Simulation summary

At the PBE+D3(BJ) level, MgSiO₃ in R3c, no. 161 shows a cell volume per atom of 9 Å³ per atom. Measurements on MgSiO3 (Pbca) find a volume of 10.43 Å³/atom (diffraction). According to DFT (PBEsol), GeSi2 in C2/m (-4.5% biaxial strain in the (001) plane) has a d_max from Ge to its first coordination shell of 2.383 Å and an out-of-plane strain normal to (001) of 2.305 %. At the LDA (VWN) level, NiCl₂ in Fm3̄m, no. 225 shows a magnetic moment of 0.7 μB/atom. According to SevenNet-l3i5 (machine-learned potential), Zr₂CuScO₆ in I4̄2m, no. 121 (remark: without LO-TO splitting) has a highest phonon wavenumber at q = 0 (without LO–TO splitting) of 799 cm-1. According to DFT (PBEsol), NiPt₅Co₁₀ in Pm, no. 6 has a magnetic moment of 1.3 μB/atom. At the PBE+D3 level, Sn2GeSi3N8 in Pm shows a hole effective mass (harmonic mean over directions) of 1.482 m_0. According to HSE06@PBE, AlGaInP₃ in P3m1, no. 156 has a theoretical minimum direct band gap of 1.766 eV. According to HSE06 hybrid DFT, SnSi₂Ge₃ in I4̄m2, no. 119 has a theoretical minimum direct band gap of 0.782 eV. According to rev-vdW-DF2, PbGe3SSe3 in Pm has a cell volume per atom of 24 Å³ per atom. According to DFT (PBE), VTaLi₂N₄ in C2/m, no. 12 (using the Li₂TaNbN₄ cell parameters) (remark: doubtful: the gap is so narrow that the bands may be crossed or inverted) has a theoretical band gap of 0.1 eV. At the rSCAN level, a free-standing 2D crystal of CoI₂ shows a magnetic moment of 1.0 μB/atom. At the PET-OMAD-S (machine-learned potential) level, Si6C5Ge in Cm (+1.5% shear strain between [100] and [010]) shows a strain energy of 0.819 meV per atom and a shear stress σs of 1.480 GPa. At the DFT (PBEsol) level, TaHfN₂ in Amm2, no. 38 (uniaxially strained by +3% along [001]) shows a theoretical band gap of 0.0 eV. At the DFT (PBEsol) level, PrLaCl₆ in P6̄, no. 174 (biaxially strained by +2.4% in the (0001) plane) shows a cell volume per atom of 26 Å³ per atom. According to RPBE, a free-standing 2D crystal of GaGe₂SbS₅ (using the ScGe₂SbS₅ cell parameters) has a theoretical minimum direct band gap of 0.776 eV. According to DFT (PBE), MoHf₂N₃ in I4/mmm, no. 139 (remark: doubtful) has a density of electronic states g(E) within roughly 0.2 eV on either side of the Fermi level of 0.432 states/eV per atom.